Computed values

Formula, Symmetry, Theory, r2SCAN Eg w/ SOC [eV], measured
orthorhombic K3PdHS2O6Cl2, Cmc21, r2SCAN + spin-orbit coupling, 2.60, -
monoclinic NaTlCa2Cl8, P2/m, r2SCAN + spin-orbit coupling, 2.42, -
monoclinic At2Br, C2, r2SCAN + spin-orbit coupling, 0.61, -
rhombohedral K3Cu3As2, R-3m, r2SCAN + spin-orbit coupling, 1.42, -
In2S3, Cm, r2SCAN + spin-orbit coupling, 1.39, "In2S3 (β, I41/amd): band gap 2.1 eV (indirect)"
triclinic BaAg2Te2, P-1, r2SCAN + spin-orbit coupling, 1.21, -
cubic Rb2CeTeO6, Fm-3m, r2SCAN + spin-orbit coupling, 1.68, -
monoclinic BaAuNpO6, C2, r2SCAN + spin-orbit coupling, 0.72, -
orthorhombic BaBi2Nb2O9, Cmc21, r2SCAN + spin-orbit coupling, 2.71, "BaBi2Nb2O9 (I4/mmm): band gap 3.3 eV (powder, UV-visible absorption edge)"
orthorhombic Ac2NI2Cl, Ibam, r2SCAN + spin-orbit coupling, 2.95, -
cubic Na6SrBr8, Fm-3m, r2SCAN + spin-orbit coupling, 4.90, -
C12H10N4O6, C2/c, r2SCAN + spin-orbit coupling, 1.99, -